Calculated properties

[HSE06] LaHfAsS2 in Pnma, no. 62: computed band gap = 0.00 eV
[r2SCAN] Ba12Lu22AgInO48 in P1, no. 1: computed band gap = 0.60 eV
[HSE06] KNaMgGeO4 in I-4, no. 82: computed band gap = 5.32 eV
[evGW0] Ag2Ta4O11 in R-3c, no. 167: computed band gap = 4.60 eV [experimental value: band gap = 3.9 eV (powder)]
[r²SCAN+rVV10] B2 RhIn: computed band gap = 0.00 eV
[HSE06] spinel Mg2GeO4: computed band gap = 5.19 eV [experimental value: Mg2GeO4 (spinel, Fd-3m): optical gap = 5.1 eV (film, spectroscopic ellipsometry)]
[HSE06] MnTi2O6 in P2_1/c, no. 14: computed band gap = 2.34 eV
[HSE06] Li2PrAlO4 in I-42m, no. 121 (remark: 4f levels left out): computed band gap = 6.21 eV
[HSE06] K3AsTe3 in P2_13, no. 198: computed band gap = 2.18 eV
[HSEsol] BiAlTeO6 in P-31c, no. 163: computed band gap = 3.87 eV
[LDA] Sc2Hf4Pd16Si7 in P4/mmm: computed band gap = 0.00 eV
[r2SCAN] Sr2Al8C7 in R-3m: computed band gap = 0.77 eV